Simulation summary

We ran DFT-LDA on a two-dimensional (2D) nanosheet of hexagonal WS2 (tungsten disulphide) (P63/mmc) (3 layers) and found that its theoretical energy band gap is 1.00 eV. In experiments on WS2 (monolayer, P63/mmc), the optical gap is 1.97 eV (monolayer, photoluminescence).

When Al replacing Zn in trigonal Cd2ZnS3 (P3m1) (1 in 4) is calculated with DFT (PBE), the lattice parameter a is 4.085 Å, the c is 10.09 Å, the average bond length at the dopant site (4 nearest neighbors) is 2.353 Å and the relative change in volume per atom is 1.685 %.

When a two-dimensional (2D) nanosheet of rhombohedral Sb2SeTe2 (R3m) (3 layers) is calculated with HSE06 hybrid DFT, the theoretical energy band gap is 0.24 eV. When bulk Sb2SeTe2 (alloy, R-3m) is measured, the band gap is 0.42 eV (98 K, FTIR).

We ran DFT (PBEsol) on cubic Sr4TeSe3 (Pm-3m) and found that its bulk modulus B0 is 42 GPa.

We ran DFT-LDA on a two-dimensional (2D) nanosheet of orthorhombic SnO (stannous oxide) (Pnma) (4 layers) and found that its valence band maximum below the vacuum level is 5.15 eV. As measured, SnO (P4/nmm) has an ionisation energy of 4.65 eV (film, p-type, measured in air, photoelectron spectroscopy in air).

When Zn replacing Ni (next to 4 Co, 4 Fe and 4 Ni) in tetragonal Fe2Co3Ni3 (P4mm) (16.7% Zn) is calculated with DFT (PBEsol), the DOS within ~0.4 eV of EF is 0.912 states/eV per atom, the spin polarization near the Fermi level is -44.24 %, the net magnetic moment of the simulation cell (spin only) is 22.59 μB and the maximum atom-resolved spin moment is 2.646 μB.

We ran r2SCAN meta-GGA on the (100) beta-Sn-type indium(III) antimonide surface (11.9 Å film) and found that its WF is 4.44 eV. As measured, InSb (F-43m) has a work function of 4.77 eV (300 K, photoelectric emission).

We ran DFT (PBEsol) on the (110) orthorhombic Ga3P2As surface (Cmc21) (3.8 Å film) and found that its average nearest-neighbour interatomic distance is 2.308 Å, its film thickness t from the outermost nuclear positions is 3.006 Å and its closest atom–atom distance is 2.286 Å.

We ran MACE-MPA-0 (machine-learned potential) on monoclinic Pt2AgCu4Al3 (Cm) and found that its bulk modulus B0 is 115 GPa.

When the (100) monoclinic Zr2Ti2NbN5 surface (C2/m) (4.5 Å film) is calculated with MACE-MPA-0 (machine-learned potential), the E_surf is 2.49 J/m2.

When the (10-10) surface of wurtzite GaN (P63mc) (8.4 Å film) is calculated with HSE06@PBE, the EA is 3.87 eV. As measured, it has an electron affinity of 4.06 eV ((10-10) face, scanning tunnelling spectroscopy in vacuum).

When a (001) slab of TiO2 (titania) (about 9 Å thick, with S for the outermost O) is calculated with r2SCAN meta-GGA, the theoretical smallest valence-to-conduction band gap at the same k-point is 2.456 eV.